| Crystal | Symmetry | Theory | Calculated bandgap [eV] | measured |
|---|---|---|---|---|
| NbOI$_{3}$ | C2 | hybrid DFT (HSE06) | 1.53 | - |
| Ca$_{6}$Pt$_{2}$O (calcium platinum oxide) | P2$_{1}$/c | DFT (r2SCAN) | 0.00 | - |
| Tl$_{2}$UPu$_{2}$Se$_{6}$ (thallium uranium plutonium selenide) | C2/m | hybrid DFT (HSE06) | 1.90 | - |
| orthorhombic BiF$_{3}$ | - | GW (G0W0 from r2SCAN) | 7.40 | - |
| PbFePuO$_{6}$ (lead iron plutonium oxide) | P$\bar{3}$1c | r2SCAN+U | 1.14 | - |
| La2Rh9B6 | P6/mmm | DFT (r2SCAN) | 0.00 | - |
| SrZnC$_{2}$N$_{4}$ | Cmcm | hybrid DFT (HSE06) | 4.35 | - |
| RaLa$_{2}$ZnS$_{5}$ (radium lanthanum zinc sulfide) | I4/mcm | hybrid DFT (HSE06) | 2.36 | - |
| CaCuSi (calcium copper silicide) | P$\bar{6}$m2 | DFT (r2SCAN) | 0.00 | - |
| C$_{22}$H$_{22}$CoN$_{8}$O$_{6}$S$_{2}$ | P$\bar{1}$ | hybrid DFT (HSE06) | 3.58 | - |
| Ba$_{3}$Y$_{2}$O$_{6}$ (barium yttrium oxide) | I4/mmm | hybrid DFT (HSE06) | 3.99 | - |
| CsMgScSe3 | P21/m | r2SCAN+rVV10 | 2.15 | - |
| Li2ZnSnS4 | Pc | hybrid DFT (HSE06) | 3.37 | band gap 2.87 eV (powder, diffuse reflectance) |
| Sc2InAl | Cmmm | DFT (r2SCAN) | 0.00 | - |
| PdVSe$_{5}$ (palladium vanadium selenide) | Cmcm | hybrid DFT (HSE06) | 0.00 | - |
| NaP$_{2}$ (sodium phosphide) | C2/m | hybrid DFT (HSE06) | 1.41 | - |